First-principles data

Experimentally, unstrained CsIO3 (R3m) has a band gap of 4.2 eV (powder).
Q: What does PBEsol give for CsIO3 [No. 160] (-0.8% (0001) biaxial strain) (remark: doubtful: two programs disagree under PBEsol)?
A: The computed Eg (direct) is 2.269 eV.